Calculated properties

[rVV10] rhombohedral Pb₂GeBr₆ (space group R3̄m): calculated electronic band gap = 1.91 eV
[HSE06@PBE] ZnHgS2 (space group P3m1), at 2 GPa: calculated electronic band gap = 1.45 eV
[LDA (VWN)] tetragonal TiRhCu₂ (space group I4/mmm), uniaxial [100] strain of -1.5%: calculated electronic band gap = 0.00 eV
[HSE06] monoclinic In₃PAs₂ (space group Cm): calculated electronic band gap = 0.62 eV; vs lab value: In3PAs2 (alloy, F-43m): band gap 0.7 eV (0 K, transmission edge and photoluminescence)
[r2SCAN+rVV10] orthorhombic AlBN₂ (space group Pmma): calculated electronic band gap = 2.82 eV
[HSE06] rhombohedral YNi₂TaO₆ (space group R3): calculated electronic band gap = 4.68 eV
[GW (G₀W₀@r2SCAN)] trigonal SiC (space group P3m1): calculated electronic band gap = 2.80 eV; vs lab value: SiC (4H, P63mc): band gap 3.23 eV (300 K)
[HSE06] monoclinic La₃POS₂ (space group C2/m): calculated electronic band gap = 1.63 eV
[r2SCAN] monoclinic InSbS₂ (space group C2/m): calculated electronic band gap = 0.59 eV
[r2SCAN] PbSn2Se3 (space group P-3m1): calculated electronic band gap = 0.00 eV
[r2SCAN] Be3ZnTe3S (space group R3m), Cm order with 50% unlike pairs: calculated electronic band gap = 2.19 eV
[r2SCAN] rhombohedral In₂Cu₃ (space group R3̄m): calculated electronic band gap = 0.00 eV
[r2SCAN+rVV10] triclinic C₈H₆O₄ (space group P1̄), 2 GPa: calculated electronic band gap = 2.70 eV
[DD-RSH-CAM] PbMn2Cl6 (space group P-31m): calculated electronic band gap = 5.66 eV
[HSE06] La3SeO3 (space group R-3): calculated electronic band gap = 0.73 eV
[DD-RSH-CAM] RbAgC2 (space group P42/mmc): calculated electronic band gap = 5.23 eV